With PBE+D3(BJ), we obtain for a nanosheet of InGaSeTe (space group P3m1) (2 layers) (remark: doubtful) an electron affinity of 4.83 eV. With GGA-PBE, we obtain for a lead dopant on an aluminum site (site 1 of 3) in Al₃GaO₆ (space group Cm) (1 in 9) a M_tot per cell of 0.998 μB and a largest single-site spin moment (m_max) of 0.439 μB. With GGA-PBE, we obtain for KSbSe₂(001) surface (space group P2/c) (6.3 Å film) an electron affinity of 3.78 eV. Calculations on neutral antisite cadmium on the zinc sublattice (site 1 of 3) in CdZn₃S₄ (space group P3m1) (32-atom cell, from the pure elements) with LDA (remark: doubtful: it includes the strain energy of another functional's geometry) yield an E_form of 0.29 eV. Calculations on a selenium dopant on a nitrogen site (site 1 of 4) in alpha-Si₃N₄ (1 in 16) with PBE0@PBE yield a theoretical width of the largest electronic gap close to EF of 3.224 eV, a theoretical gap between the highest occupied and lowest unoccupied levels of 1.990 eV, a M_tot per cell of 1 μB and a largest single-site spin moment (m_max) of 0.195 μB. In the lab, undoped Si3N4 (P31c) shows an optical gap of 5.6 eV (powder, diffuse reflectance edge). With GGA-PBE, we obtain for an iridium dopant on a ruthenium site in RuNiAl₂ (space group P4/mmm) (1 in 8) an average DOS within approximately ±0.4 eV of the Fermi level of 0.340 states/eV per atom. Calculations on a germanium dopant on an aluminum site in A15 Mo₃Al (space group Pm-3n) (1 in 8) with RPBE yield an average DOS within approximately ±0.4 eV of the Fermi level of 0.468 states/eV per atom. Calculations on hexagonal PtSn(11-20) surface (4.1 Å film) with revPBE yield an average DOS within approximately ±0.2 eV of the Fermi level of 0.551 states/eV per atom. With GGA-PBE, we obtain for an antimony dopant on a germanium site in Pd₄Al₃Ge (space group R3) (1 in 4) (remark: doubtful) an average DOS within approximately ±0.4 eV of the Fermi level of 0.268 states/eV per atom. With LDA, we obtain for MgZnSe₂(11-20) surface (space group P3m1) (6.1 Å film) an E_vac − E_VBM of 6.20 eV. Calculations on the neutral phosphorus vacancy (next to 3 Ga and 1 In) in InGaP₂ (space group P3m1) (36-atom cell) with PBE+D3 (remark: doubtful) yield a M_tot per cell of 0.186 μB and a largest single-site spin moment (m_max) of 0.027 μB. With LDA, we obtain for 1T-NbSe₂ an average DOS within approximately ±0.4 eV of the Fermi level of 0.543 states/eV per atom. Calculations on chalcopyrite AgGaSe₂(110) surface (space group I-42d) (8.4 Å film) with GGA-PBEsol yield an E_surf of 0.33 J/m². Calculations on a nanosheet of WMoSe₃Te (space group C2/m) (1 layer) with r2SCAN+D3(BJ) (remark: doubtful) yield an electron affinity of 4.07 eV. Calculations on the neutral titanium vacancy in TiSn₂S₄Se₂ (space group P-3m1) (36-atom cell) with PBE+D3(BJ) yield an average outward displacement of the defect's nearest neighbors of 0.041 Å and a maximum host-atom displacement of 0.122 Å. Calculations on Bi substituting for Cd in Li2CdZnP2 (space group R3m) (14.3% Bi) with GGA-PBE yield a theoretical width of the largest electronic gap close to EF of 0.979 eV and a theoretical gap between the highest occupied and lowest unoccupied levels of 0.000 eV. With PBE+U, we obtain for rutile-type VF₂(001) surface (8.2 Å film) a largest single-site spin moment (m_max) of 2.789 μB. With PBE+D3(BJ), we obtain for a sheet of HfSSe (space group C2/m) (5 layers) a cleavage energy of 0.42 J/m². With r²SCAN, we obtain for LiAlH4 (space group P-43m) (remark: doubtful: it includes the strain energy of another functional's geometry) a formation energy per atom of -0.14 eV/atom. Experimentally, LiAlH4 (P21/c) has a formation enthalpy of -116.3 kJ/mol (298.15 K). Calculations on a (11-20) surface slab of TaC (about 8 Å thick, with Nb for the outermost Ta) with PW91 (remark: doubtful) yield an average DOS within approximately ±0.2 eV of the Fermi level of 0.396 states/eV per atom. With GGA-PBEsol, we obtain for Fe3Co2Ir2In (space group Pmmm) a formation energy per atom of 0.09 eV/atom. Calculations on Al₄PAsSb₂ (space group R3m) with MACE-MPA-0 (machine-learned potential) yield an atomic volume of 25.5 Å3/atom. With r²SCAN, we obtain for W₂Mo₃Si₃ (space group C2/c) a lattice parameter along the a axis of 10.81 Å, a b-axis lattice constant of 9.648 Å and a c-axis length of 4.898 Å. With MACE-MPA-0 (machine-learned potential), we obtain for the (001) surface of rock-salt AgCl (space group Fm-3m) (14.0 Å film) an E_surf of 0.15 J/m². Calculations on zincblende SiC(110) surface (7.7 Å film, hydrogen-capped) with optB88-vdW yield a theoretical smallest valence-to-conduction band gap at the same k-point of 2.364 eV. Experiment gives bulk SiC (3C, F-43m) a smallest direct gap of 5.8 eV (X5v-X1c critical point transition, assigned with band calculation, reflectivity). With r²SCAN, we obtain for hcp Ni(0001) surface (12.1 Å film) (remark: doubtful: the cells may be in different spin or electronic states, so their differences needn't come from the stated change) an average DOS within approximately ±0.2 eV of the Fermi level of 1.181 states/eV per atom, a spin polarization around the Fermi energy of -75.63 % and a largest single-site spin moment (m_max) of 0.749 μB. With LDA, we obtain for anti-K2NiF4-type Ca₄Sb₂O an electron effective mass m* of 0.18 m0. Calculations on MgZn5O6 (space group P3m1) with HSE03 yield a theoretical width of the largest electronic gap close to EF of 2.494 eV and a theoretical gap between the highest occupied and lowest unoccupied levels of 2.494 eV. Calculations on La₂CCl (space group R-3m) with GGA-PBEsol yield an average DOS within approximately ±0.2 eV of the Fermi level of 0.387 states/eV per atom and a ⟨vF⟩ of 4.990 10⁵ m/s. Calculations on the neutral germanium vacancy (site 6 of 7) in Ge₇Sn (space group Pmn2₁) (32-atom cell, Ge-rich) with LDA (remark: doubtful: it includes the strain energy of another functional's geometry) yield an E_form of 2.29 eV. Calculations on In₃AlAsP₂Sb (space group Ima2) with PET-MAD-S 1.6 (machine-learned potential) yield a formation energy per atom of -0.36 eV/atom. With LDA, we obtain for Pb₂Si(010) surface (space group Imm2) (20.8 Å film) (remark: doubtful: the cells may differ in a second way, such as a distortion that only some of them made, so their differences needn't come from the stated change) an average DOS within approximately ±0.2 eV of the Fermi level of 0.327 states/eV per atom.